Calculated properties

Formula, Symmetry, System, Theory, Result, lab value
InGa3Se4, P3m1, -, r2SCAN+rVV10, harmonic average of the effective mass of holes over crystal directions 0.285 mₑ, -
Cs2HgSe, Fm-3m, on the lattice of Cs2HgTe, PBEsol, avg. NN distance r_NN 3.811 angstrom; mean bond length between the Se site and its 8 nearest neighbours 3.811 angstrom, -
La2Au2GeIn, P3m1, +2% uniaxial strain along [1-100], r2SCAN, average strain perpendicular to the loading direction -0.841 %, -
YSiGeNbO8, I-4m2, -, PBE, calculated smallest direct gap 2.884 eV, -
GdNi, Cmcm, -3.6% uniaxial strain along [001], MACE-MPA-0 (machine-learned potential), mean atomic volume 21 A^3/atom, unstrained GdNi (Cmcm): volume = 20.62 Å³/atom (diffraction)
SrCaFe2O6, P4/mmm, -3% biaxial strain in the (100) plane, SevenNet-l3i5 (machine-learned potential), strain energy 14.69 meV per atom; mean in-plane stress (negative in compression) -7.119 GPa, -
SnSi3Ge4, Cm, -0.8% biaxial strain in the (001) plane, PBE, unit-cell parameter a 13.24 angstrom; unit cell dimension b 8.026 angstrom; lattice parameter c 9.656 angstrom; theoretical density 4.380 g/cc; avg. NN distance r_NN 2.443 angstrom; minimum first-shell distance around Si 2.392 angstrom, -
sulvanite-type Cu3VTe4, -, -, WC, mean atomic volume 24 A^3/atom, -